DFT results

compound  symmetry  system  theory  remark  result  experiment
layered alpha-AlLiO2  -  -  r²SCAN+D3(BJ)  -  CBM effective mass 0.52 mₑ  -
SnSiO4  Cmmm, No. 65  -  PBE  -  bulk modulus B 222 GPa  -
CrO2  Pbcn, No. 60  -  PW91  -  DOS within ~0.4 eV of E_F 0.412 states/eV per atom; spin polarization P close to the Fermi level 99.75 %; largest atomic spin magnetic moment 2.043 μB  -
CrB-type CaSi  Cmcm  at 4 GPa  PBEsol  without LO-TO splitting  highest-frequency Γ mode without LO–TO splitting 412 cm^-1  CaSi (Cmcm): highest zone-centre phonon = 355.9 cm⁻¹ (film, micro-Raman at room temperature)
Co3NiTi2  Amm2  -  SevenNet-l3i5 (machine-learned potential)  doubtful: it relaxed to a cell whose proportions differ from the given one's by over 8%  bulk modulus B 192 GPa  -
CoCuLi4O4  P2/m, No. 10  -0.5% equibiaxial strain in (001)  PBE  -  computed bandgap 0.00 eV  -
o-HfO2  Pca2_1, No. 29  -  LDA  -  enthalpy of formation -4.04 eV per atom  HfO2 (monoclinic, P21/c): formation enthalpy = -1145 kJ/mol
SnGeTe2  -  atomically thin sheet  LDA  doubtful  IP 4.09 eV  -
Sn5Si3  P3m1  at 2 GPa  PBEsol  -  computed bandgap 0.00 eV  -
Ti3ZrSi8  Amm2, No. 38  +1.5% [100] uniaxial strain  SCAN  doubtful: the average over energy may be far from the value at the Fermi level itself, and can even change the other way  DOS within ~0.4 eV of E_F 0.264 states/eV per atom  -
tetradymite-type Sb2SeTe2  -  +0.75% [11-20] uniaxial strain  PBE+D3(BJ)  -  mean atomic volume 29.8 Å^3/atom  unstrained Sb2SeTe2 (R-3m): volume = 30.32 Å³/atom (302 K, diffraction)
3R-WS2  R3m, No. 160  -2% equibiaxial strain in (10-10)  SevenNet-l3i5+D3(BJ) (machine-learned potential)  -  mean atomic volume 16.8 Å^3/atom  unstrained WS2 (R3m): volume = 17.74 Å³/atom (diffraction)
PdTiSi4  Amm2, No. 38  -  PBE  -  computed bandgap 0.00 eV  -
SnPbCs2Cl6  P4/mmm, No. 123  sheared by +0.75% between the [110] and [001] axes  vdW-DF-cx  -  computed bandgap 1.41 eV  -
SrGe6N8  Imm2, No. 44  -  MACE-MPA-0 (machine-learned potential)  -  mean atomic volume 14.1 Å^3/atom  -
Pb5STe4  I4/mmm, No. 139  (001) biaxial strain, ε_∥ = +2%, ε_⊥ = 0  AM05  doubtful  hole effective mass (harmonic mean over directions) 0.135 mₑ  -
cubic perovskite SnPbO3  -  -  PW91  -  computed bandgap 0.95 eV  SnPbO3 (Fd-3m): band gap = 2.8 eV (powder, UV-vis diffuse reflectance)
MnCdS2  P-3m1, No. 164  -  PBE  not the ground state; without LO-TO splitting  highest-frequency Γ mode without LO–TO splitting 258 cm^-1  -
SiO2  P6_222, No. 180  +1.5% equibiaxial strain in (0001)  PBEsol  -  strain energy E_s 2.675 meV atom⁻¹; mean in-plane stress (negative in compression) 2.119 GPa  -
Ga5N2As3  Imm2  -  r²SCAN  -  enthalpy of formation -0.30 eV per atom  -
TaNbC2  R-3m  at 3 GPa  WC  -  DOS within ~0.2 eV of E_F 0.333 states/eV per atom; Fermi-surface average of v_F 7.715 10⁵ m/s  -
stannite GaZn2CuS4  -  -  PET-OMat-S (machine-learned potential)  -  mean atomic volume 19.6 Å^3/atom  volume = 19.03 Å³/atom (299 K, diffraction)
CrSr3N3  P6_3/m, No. 176  +2% [1-100] uniaxial strain  PET-OMat-S (machine-learned potential)  -  mean atomic volume 20.5 Å^3/atom  -
Al5Ti3  Pmmm, No. 47  -  PBE  -  DOS within ~0.2 eV of E_F 0.597 states/eV per atom  -
Hf2LaKO6  I-42m, No. 121  -  PBEsol  -  a-axis lattice constant 5.688 Å; lattice parameter c 8.323 Å; calculated density 7.783 g/cm^3; average nearest-neighbor distance 2.179 Å; shortest center-to-vertex distance in the K coordination polyhedron 2.744 Å; longest K bond length in the first coordination shell 3.524 Å  -
HgNa2I4  I-4, No. 82  -  HSE06@PBE  -  computed E_g^dir 3.223 eV  -
Zn2CdSeTe2  Cm, No. 8  -1.2% equibiaxial strain in (010)  PBEsol  -  hole effective mass (harmonic mean over directions) 0.178 mₑ; strain energy E_s 2.312 meV atom⁻¹; mean in-plane stress (negative in compression) -1.114 GPa  -
NbTaNa2O6  R-3, No. 148  -  r²SCAN+rVV10  doubtful  hole effective mass (harmonic mean over directions) 3.582 mₑ  -
Pt2NiIn  C2/m  -  PET-OMat-S (machine-learned potential)  -  enthalpy of formation -0.21 eV per atom  -
AsNiSe3  C2/m, No. 12  at 4.5 gigapascals  LDA  -  DOS within ~0.2 eV of E_F 0.600 states/eV per atom  -
BiAgS2  R-3m, No. 166  -  PBE  -  calculated density 7.005 g/cm^3; average nearest-neighbor distance 2.812 Å; a-axis lattice constant 4.049 Å; lattice parameter c 19.09 Å; avg. NN distance at the S site (6 neighbors) 2.828 Å  a = 4.07, c = 19.06 Å (β, matildite); BiAgS2 (matildite, P-3m1): density = 6.9 g/cm³ (measured density)
Zr3V2N5  Immm  -  PBEsol  -  mean atomic volume 10.7 Å^3/atom  -